Computed values

| formula | symmetry | system | theory | remark | result | lab value |
|---|---|---|---|---|---|---|
| tetragonal Li3CdSc8Ni4 | I4/mmm | - | PET-OMat-S (machine-learned potential) | - | formation energy -0.26 eV per atom | - |
| hexagonal Sc5Ge3 | P63/mcm | +3% biaxial strain parallel to (0001), zero out-of-plane strain | r²SCAN+SOC | - | energy relative to the unstrained cell 27.56 meV/atom; mean in-plane stress, positive in tension 6.773 GPa | - |
| orthorhombic Ba2Sc2S5 | Ima2 | - | PET-OMAD-S (machine-learned potential) | - | shear modulus (Hill average) 21.89 GPa; Young's modulus (Hill average) 57.65 GPa; Poisson's ratio (Hill average) 0.317; longitudinal speed of sound in a polycrystal 4.734 km/s; transverse speed of sound in a polycrystal 2.452 km/s; elastic Debye temperature 273.8 K | - |
| trigonal Cd2HgSe3 | P3m1 | - | r²SCAN | - | elastic constant C33 79.87 GPa; elastic constant C44 12.66 GPa; Poisson's ratio (Hill average) 0.369; longitudinal speed of sound in a polycrystal 3.361 km/s; transverse speed of sound in a polycrystal 1.530 km/s; elastic Debye temperature 166.8 K | - |
| FeSi-type RuGe | - | - | r²SCAN | - | onset of strong absorption (10 per μm) 0.788 eV; reflectance at 589 nm 54.10 %; refractive index at 589 nm 5.107; extinction coefficient at 589 nm 2.686; refractive index at 193 nm 2.593; extinction coefficient at 193 nm 2.635 | - |
| CdWN2 | P63/mmc | - | HSE06 | - | calculated band gap 0.00 eV | - |
| auricupride (Cu3Au) | - | - | LDA | - | volume 12.4 Å³ per atom | volume 13.08 Å³/atom (diffraction) |
| trigonal MgCu2Zn3O6 | P31m | - | PBEsol+DMFT | - | largest lasting moment of a d shell in the paramagnet 0.949 μB; largest instantaneous moment of a d shell 0.978 μB | - |
| trigonal SnZnSe2 | P3m1 | - | PET-MAD-S 1.6+D3(BJ) (machine-learned potential) | without LO-TO splitting | highest zone-center phonon frequency 262 cm⁻¹ | - |
| Sr3In2SnGe | Imm2 | - | r²SCAN | - | calculated band gap 0.00 eV | - |
| orthorhombic Zr2PdSi2 | Immm | +3% [010] uniaxial strain | optB88-vdW | - | density of states within about 0.2 eV of the Fermi level 0.673 states/eV per atom | - |
| NiIn2O4 | Fd-3m | no spin | PBEsol | - | density of states within about 0.4 eV of the Fermi level 0.992 states/eV per atom; energy relative to the ferromagnetic start 580.7 meV per Ni atom | - |
| Zr6RuRh | I4/mmm | -3.6% biaxial strain in the (001) plane | LDA | - | density of states within about 0.2 eV of the Fermi level 1.050 states/eV per atom | - |
| monoclinic BaVI4 | P2/m | - | BEEF-vdW | - | volume 45.0 Å³ per atom | - |
| trigonal ZrNbInC | P-3m1 | - | r²SCAN+SOC | - | volume 17.0 Å³ per atom | - |
| trigonal PdNi4Cu4In3 | P3m1 | pressurized to 3 GPa | PBEsol | - | volume 13.1 Å³ per atom | - |
| cubic Laves phase YCo2 | - | +1.6% biaxial strain parallel to (111), zero out-of-plane strain | PBEsol | doubtful | energy relative to the unstrained cell 5.725 meV/atom | - |
| tetragonal MgAg2SnSe4 | I-42m | +1.5% (110) biaxial strain | mBJ | - | calculated band gap 0.92 eV | - |
| monoclinic Al3TeSe2 | C2/m | - | PET-OMat-S+D3(BJ) (machine-learned potential) | - | volume 26.6 Å³ per atom | - |
| tetragonal CsRbCa2Sb2 | P4mm | - | HSE06 | - | calculated band gap 2.12 eV | - |
| tetragonal CoSi2 | I4/mcm | - | revTPSS | doubtful: it includes the strain energy of another functional's geometry | formation energy -0.50 eV per atom | CoSi2 (Fm-3m): formation enthalpy -24.6 kcal/mol (298 K) |
| SrPbSSe | R3m | - | MACE-MPA-0 (machine-learned potential) | - | bulk modulus 43 GPa | - |
| rhombohedral NaBrF2 | R-3m | - | LDA | - | calculated band gap 1.11 eV | - |
| cubic perovskite CsMnCl3 | - | +1.5% (001) biaxial strain | LDA | - | net magnetic moment 0.00 μB per atom | - |